First-principles data

crystal & symmetry & case & method & remark & result & measured \\
\hline
ordered MgS$_{0.5}$Se$_{0.5}$(11$\bar{2}$0) surface & P3m1 & slab thickness = 6.2 Å & DFT (PBE) & - & conduction band minimum below the vacuum level 3.18 eV & - \\
CGeSi$_{2}$ & Cm & - & DFT (r2SCAN) & - & density of states within about 0.4 eV of the Fermi energy 0.096 states/eV per atom & - \\
Al & R-3m & - & DFT (PBEsol) & - & cell volume per atom 23.2 Å^3/atom & Al (Fm-3m): volume 16.41 Å³/atom (diffraction) \\
ordered W$_{0.5}$Mo$_{0.5}$O$_{3}$ & Pm & point defect F$_\text{O}$ (site 2 of 6), (001) biaxial strain ε$_{∥}$ = +3% (ordered-cell indexing), 1 of 24 sublattice sites & r2SCAN+rVV10 & - & substitutional energy -0.90 eV & - \\
Ga3AsSb2 & P3m1 & (11-20) surface, 8.5 Å film & DFT (PBEsol) & - & conduction band minimum below the vacuum level 4.01 eV & - \\
Fe$_{2}$MoNi$_{2}$ & C2/m & - & DFT (PBEsol) & doubtful: it includes the strain energy of another functional's geometry & enthalpy of mixing ΔH$_{mix}$ from the C2/m end members Fe$_{3}$Ni$_{2}$ and Mo$_{3}$Ni$_{2}$ 50.30 meV per atom & - \\
Al$_{2}$As$_{3}$Ga(11$\bar{2}$0) surface & P3m1 & slab thickness = 4.0 Å & DFT (PBEsol) & - & conduction band minimum below the vacuum level 3.78 eV & - \\
ordered Hf$_{0.75}$Zr$_{0.25}$N & Pm$\bar{3}$m & point defect O$_\text{N}$ (next to 4 Hf and 2 Zr), 1 out of 16 & AM05 & doubtful: it includes the strain energy of another functional's geometry & substitutional energy -0.81 eV & - \\
Co & Fm-3m & - & DFT (PBE) & - & total magnetic moment per atom 1.65 μB/atom & saturation moment per atom 1.7 μB (fcc, bulk phase value) \\
ordered ZnSe$_{0.5}$Te$_{0.5}$ & P$\bar{4}$m2 & - & Stillinger-Weber (force field) & - & elastic stiffness coefficient c$_{44}$ 37.03 GPa; ν (Hill average) 0.315; polycrystalline P-wave velocity 4.637 km/s; transverse wave speed c$_{T}$ in a polycrystalline solid 2.410 km/s; Debye temperature from elastic wave velocities 272.3 K & - \\
ordered Sc$_{0.5}$Al$_{0.5}$N & P3m1 & point defect O$_\text{N}$ (site 2 of 6), 1 out of 18 & DFT (r2SCAN) & - & a 3.297 Å; lattice constant c 15.69 Å; ⟨d$_{NN}$⟩ (dopant site, 4-fold coordination) 2.015 Å; relative change in volume per atom -0.595 % & - \\
ordered Mg$_{0.5}$Zn$_{0.5}$Se(110) surface & P4/mmm & slab thickness = 13.6 Å & CHGNet 0.3.0 (machine-learned potential) & - & γ$_{surf}$ 0.12 J m-2 & - \\
wolframite-type O$_{4}$ScTa & P2/c & - & DFT (PBEsol) & - & cell volume per atom 11.6 Å^3/atom & - \\
AuCuSn2 & P-3m1 & (10-10) surface, 7.3 Å film & RPBE & doubtful & density of states within about 0.2 eV of the Fermi energy 0.581 states/eV per atom & - \\
rock-salt MgO(110) surface & - & slab thickness = 8.9 Å & DFT (PBE) & - & ionization potential (IP) 4.64 eV & MgO (Fm-3m): ionisation energy 6.7 eV (MIES) \\
InGa2P2As & Cm & (010) surface, 4.0 Å film & DFT (PBEsol) & - & conduction band minimum below the vacuum level 3.71 eV & - \\
zinc-blende BP(110) surface & - & slab thickness = 4.8 Å & SCAN & - & electron work function 6.02 eV & - \\
MgInAlO4 & R3m & neutral In-on-Al antisite, 28-atom cell, from the pure elements & revPBE+D3 & doubtful: it includes the strain energy of another functional's geometry & energy of formation 4.50 eV & - \\
zinc-blende InP(110) surface & - & slab thickness = 6.3 Å & RPBE+D3(BJ) & doubtful: it includes the strain energy of another functional's geometry & γ$_{surf}$ 1.04 J m-2 & surface energy 0.86 J/m² (single crystal, (110) face, indentation bend fracture) \\
Si$_{6}$TaW$_{2}$(100) surface & C2/m & slab thickness = 15.8 Å & PET-OMat-S (machine-learned potential) & - & γ$_{surf}$ 2.13 J m-2 & - \\
NbS$_{2}$Te$_{2}$W & Cm & - & r2SCAN+D3(BJ) & - & a 12.99 Å; lattice parameter b 3.437 Å; lattice constant c 5.963 Å; density 7.524 g/cm³; mean nearest-neighbor separation 2.525 Å; β (conventional cell) 98.82 ° & - \\
BaS & - & thin film exposing the (110) face, about 11 Å thick, with calcium in place of the outermost barium & DFT (PBE) & - & conduction band minimum below the vacuum level 3.07 eV & - \\
ordered WS$_{0.5}$SeTe$_{0.5}$ & Cm & 2D sheet, number of layers: 2 & DFT-LDA & - & effective mass of electrons 0.45 m_e & - \\
CaHfPt$_{2}$(010) surface & Amm2 & slab thickness = 8.5 Å & PET-OMAD-S (machine-learned potential) & - & γ$_{surf}$ 1.33 J m-2 & - \\
GeMoSi$_{5}$W$_{2}$(010) surface & Cm & slab thickness = 9.1 Å & DFT (r2SCAN) & - & γ$_{surf}$ 2.28 J m-2 & - \\
Hf3ZrSe8 & P2/m & S substituting for Se (site 2 of 4), 1 in 16 & DFT-LDA & doubtful: it includes the strain energy of another functional's geometry & substitutional energy -0.56 eV & - \\
B2 MnNi(110) surface & Pm$\bar{3}$m & slab thickness = 10.1 Å & SevenNet-0 (machine-learned potential) & - & γ$_{surf}$ 1.48 J m-2 & - \\
HfN$_{3}$Ti$_{2}$(110) surface & I4/mmm & slab thickness = 8.7 Å & DFT (PBEsol) & - & γ$_{surf}$ 1.59 J m-2 & - \\
ordered Ga$_{0.5}$Al$_{0.5}$As(11$\bar{2}$0) surface & P3m1 & slab thickness = 6.0 Å & DFT (PBEsol) & - & conduction band minimum below the vacuum level 4.59 eV & - \\
C$_{6}$Nb$_{2}$Ta$_{3}$W & P$\bar{6}$2m & - & r2SCAN+rVV10 & doubtful: it includes the strain energy of another functional's geometry & enthalpy of mixing ΔH$_{mix}$ from the P$\bar{6}$m2 end members TaNbC$_{2}$ and TaWC$_{2}$ 19.53 meV per atom & - \\
AuF$_{4}$K & I4/mcm & point defect Se$_\text{F}$, 1 out of 16 & SevenNet-0 (machine-learned potential) & - & substitutional energy 2.80 eV & - \\
HfO$_{9}$Pb$_{3}$SnZr & Pm & - & DFT (PBEsol) & - & cell volume per atom 14.1 Å^3/atom & - \\